Calculated properties

crystal	symmetry	method	elastic constant C33 [GPa]	elastic constant C44 [GPa]	elastic constant C66 [GPa]	experimental value
zinc-blende InP	F-43m	DFT-r2SCAN	97.0	45.6	45.6	C44 46 GPa
wulfenite (MoPbO4)	#88	r2SCAN0	104	27.8	39.6	C33 91.7 GPa (experiment of Coquin 1971), C44 26.7 GPa (single crystal), C66 35.4 GPa (single crystal, 293 K)
Sn4Ni3	#12	r2SCAN+D3	195	72.1	53.3	-
B1 PbTe	-	HSEsol	129	16.4	16.4	C44 13.43 GPa (single crystal, 303.2 K)
hcp Dy	P63/mmc	revPBE+D3	89.8	25.6	26.8	C33 78.6 GPa (single crystal), C44 24 GPa (α, hcp, 300 K), C66 26.4 GPa (hexagonal, single crystal, 4.2 K)
Al2Be3Si6O18 beryl	-	SCAN	293	68.3	89.9	C33 283.4 GPa (hexagonal, single crystal, 298 K), C44 66 GPa (beryl, single crystal, adiabatic), C66 91 GPa (beryl, single crystal, adiabatic)
otavite (CdCO3)	-	RPBE	85.0	23.5	34.4	-
O'3-NaNiO2	C2/m	revPBE+D3	193	69.0	79.1	-
rock-salt SrO	#225	PBE0	177	57.4	57.4	C44 59.5 GPa (single crystal, 200 K)
FeOCl	Pmmn	DFT (LDA)	39.9	15.2	34.1	-
Tb3Fe5O12	Ia-3d	BLYP	223	66.4	66.4	-
rhombohedral NbLiO3	#161	DFT-PBEsol	233	58.6	68.9	C33 234.18 GPa (single crystal, constant field), C44 60 GPa (single crystal), C66 72.8 GPa (single crystal, congruent composition)
blue gold (In2Au)	-	rev-vdW-DF2	80.5	18.8	18.8	-
alpha-GaAsO4	-	DFT (LDA)	102	24.3	13.3	C33 103.5 GPa (single crystal, Brillouin spectroscopy), C44 30.7 GPa (single crystal, Brillouin spectroscopy), C66 19.1 GPa (by Brillouin spectroscopy, on a single crystal)
calcite CaCO3	#167	B3LYP	86.9	34.4	47.2	C33 83.1 GPa (calcite, single crystal, 298 K), C44 33.5 GPa (calcite), C66 43.3 GPa (calcite, single crystal)
L12 Rh3Zr	-	rVV10	304	137	137	-